Simulation summary

| Crystal | Space group | Case | observed | Method | Computed smallest direct gap [eV] |
|---|---|---|---|---|---|
| ordered Cd0.75Zn0.25Se | Pm | at 4 GPa | - | HSE06@PBE | 1.740 |
| 2H-gallium phosphide | - | - | GaP (P63mc): band gap 2.19 eV (nanostructure, film, 10 K, photoluminescence excitation) | GW (G₀W₀@LDA) | 1.952 |
| clinopyroxene MgGeO3 | C2/c | - | MgGeO3 (Pbca): optical gap 5.68 eV (polycrystal, 295 K, diffuse reflectance) | DFT-LDA | 2.418 |
| ordered Al0.75In0.25As | P-43m | - | - | GW (G₀W₀@PBE) | 1.868 |
| ScInN2 | P3m1 | -3% biaxial strain in the (0001) plane, other dimensions held | - | revPBE+D3(BJ)-ATM | 1.713 |
| GaIn2P2As | P3m1 | - | - | DFT-LDA | 0.360 |
| Ag3Cu3N2 | P-4m2 | - | - | DFT-LDA | 0.566 |
| ordered W0.5Mo0.5S0.5Se1.5 | P3m1 | +2% uniaxial strain along [11-20], other dimensions held | - | B3LYP | 1.744 |